Simulation summary

- LaGaN2 (Pbca): r2SCAN mean atomic volume 15 Å3/atom
- Pd3In2S2 (R-3m): r2SCAN mean atomic volume 19 Å3/atom
- Pb4La4Ti7O24 (P1): r2SCANh mean atomic volume 12 Å3/atom
- hexagonal alpha-aluminium sulfide: r2SCAN mean atomic volume 22 Å3/atom
- OsAs3 (Im-3): r2SCAN mean atomic volume 20 Å3/atom
- Pd8Ge (Cmmm): r2SCAN mean atomic volume 15 Å3/atom
- BaHfSe3 (Pnma), no spin: r2SCAN+rVV10 mean atomic volume 27 Å3/atom
- LiZn2Ge (F-43m): r2SCAN mean atomic volume 15 Å3/atom
- TlCu3S2 (P-3m1): r2SCAN mean atomic volume 23 Å3/atom
- CdGe6Te7 (R3m): r2SCAN+rVV10 mean atomic volume 28 Å3/atom
- Li2Sr2N (R-3m): vdW-DF3-opt2 mean atomic volume 27 Å3/atom
- MgBeMn2Ga4Mo3O16 (P6_3mc): HSE06 mean atomic volume 11 Å3/atom
- Ag2Pd3O9 (Cmmm): r2SCAN mean atomic volume 12 Å3/atom
- RbFeN2 (Fd-3m): r2SCAN mean atomic volume 16 Å3/atom
- Sr3PbMg2Mo2O12 (P4_2/n): PBEsol mean atomic volume 12 Å3/atom
- Sc7Ti4N12 (P-1): r2SCAN mean atomic volume 11 Å3/atom
- Pt2TiO6 (Pnma): r2SCAN+U mean atomic volume 12 Å3/atom
- ZnTiMoO6 (R3): r2SCANh mean atomic volume 12 Å3/atom
- BaGaSi5 (Pnma): r2SCAN mean atomic volume 21 Å3/atom
- AgPb2Cu2V3O12 (I4_1/a): r2SCAN+U mean atomic volume 13 Å3/atom
- Y5Ir2Pb (I4/mcm): r2SCAN mean atomic volume 26 Å3/atom
- CaSn3S4 (R-3m): r2SCAN mean atomic volume 25 Å3/atom
- BaSnN2 (R-3m): r2SCAN+rVV10 mean atomic volume 16 Å3/atom
- TlGa5Te8 (I-4m2): r2SCAN+rVV10 mean atomic volume 32 Å3/atom
- Tb6BeI12 (R-3): r2SCAN mean atomic volume 39 Å3/atom
- CuIrO2 (R-3m): HSE06 mean atomic volume 12 Å3/atom
- Hf2GeSiTe2 (P-4m2): r2SCAN mean atomic volume 23 Å3/atom
- L10 MnPd (P4/mmm): r2SCAN mean atomic volume 15 Å3/atom; vs observed: volume 14.84 Å³/atom (diffraction)
- CaNd2B15H2 (I4/mmm): r2SCAN mean atomic volume 10 Å3/atom
- CuFe2InSe4 (I-42m): r2SCAN mean atomic volume 23 Å3/atom
- Sr3UO6 (P21/c): r2SCAN mean atomic volume 16 Å3/atom; vs observed: volume 16.09 Å³/atom (diffraction)
- Ti5C4H (P3m1): r2SCAN mean atomic volume 10 Å3/atom